Simulation summary

| formula | symmetry | case | theory | remark | average volume per atom [Å^3/atom] | expt. |
|---|---|---|---|---|---|---|
| monoclinic W2ReS3Se3 | Cm | - | rVV10 | - | 19.9 | - |
| B1 cadmium oxide | - | +1% biaxial strain in the (001) plane | DFT (LDA) | - | 12.8 | unstrained CdO (Fm-3m): volume 12.95 Å³/atom (diffraction) |
| CaGa2Bi2 | P63/mmc | - | hybrid DFT (HSE06) | - | 30.2 | - |
| CaSrP2Te3Se3 | P1 | - | r²SCAN+D3(BJ) | - | 30.9 | - |
| triclinic C18H18Cl2N2O2 | P-1 | - | rVV10 | - | 9.7 | volume 10.47 Å³/atom (295 K, diffraction) |
| Co4PdCu | P-6 | - | DFT (PBEsol) | - | 11.3 | - |
| orthorhombic Fe8Rh3Mn2Ni3 | Amm2 | - | DFT (PBEsol) | doubtful | 11.4 | - |
| cubic HfAuZn4 | F-43m | - | SG4 | - | 15.4 | - |
| monoclinic Hf4Co3Au | Pm | - | hybrid DFT (HSE06) | - | 16.7 | - |
| trigonal CdLaAu2Zn2 | P-3m1 | - | DFT (PBEsol) | - | 20.1 | - |
| rhombohedral Li7NbO6 | R3 | - | DFT (r2SCAN) | - | 9.1 | - |
| rhombohedral rhenium triboride | R-3m | +1.5% biaxial strain in the (0001) plane | PET-MAD-S 1.6 (machine-learned potential) | - | 9.1 | - |
| orthorhombic TaNb3W2Mo6 | Immm | at 3 GPa | SevenNet-0 (machine-learned potential) | - | 16.5 | - |
| 4H-zinc sulphide | - | - | PET-MAD-S 1.6 (machine-learned potential) | - | 19.6 | volume 19.81 Å³/atom (4-layer polytype, diffraction) |
| rhombohedral MgCdScN | R3m | - | DFT (PBEsol) | - | 16.9 | - |
| ZrTi7Au2Ag2 | I4mm | +2.25% biaxial strain in the (001) plane | SevenNet-l3i5 (machine-learned potential) | - | 17.9 | - |
| hexagonal Zr5Ta | P-62m | - | PET-OMAD-S (machine-learned potential) | - | 21.5 | - |
| monoclinic Ga4Al3InAs6Sb2 | Cm | - | hybrid DFT (HSE06) | - | 25.0 | - |
| tetragonal Cs2Eu2PAs | P4mm | - | DFT (PBEsol) | - | 35.9 | - |
| CaRuO4 | I41/amd | - | DFT (r2SCAN) | - | 14.8 | - |
| trigonal NbVI6 | P-31m | - | DFT (LDA) | doubtful | 32.2 | - |
| Ti3SeTe5 | P3m1 | - | r²SCAN+D3(BJ) | - | 26.2 | - |
| orthorhombic Ni2Co7 | Immm | +2% biaxial strain in the (100) plane | DFT (r2SCAN) | - | 11.0 | - |
| monoclinic Mg6Pd8PbAs | P2/m | - | DFT (PBEsol) | - | 16.0 | - |
| BeSe | P63/mmc | - | hybrid DFT (HSE06) | - | 14.6 | - |
| monoclinic Mg4Zn3CdSe8 | C2 | - | DFT (LDA) | - | 24.7 | - |
| RhGe2 | Fm-3m | - | rMS-RPBEl | - | 17.1 | - |
| rhombohedral Ti4NbC3N2 | R-3m | - | SevenNet-0 (machine-learned potential) | - | 10.2 | - |
| orthorhombic Cu2HgSnTe4 | Ama2 | - | DFT (r2SCAN) | - | 30.3 | - |
| Nb4Mo3Ru | Pmmm | -1% biaxial strain in the (001) plane | DFT (r2SCAN) | - | 16.3 | - |
| trigonal SrTiV2O8 | P-3m1 | +2.4% biaxial strain in the (11-20) plane | DFT (r2SCAN) | - | 15.1 | - |
| orthorhombic Au3Cu3Ga2 | Pmmm | - | BEEF-vdW | - | 15.7 | - |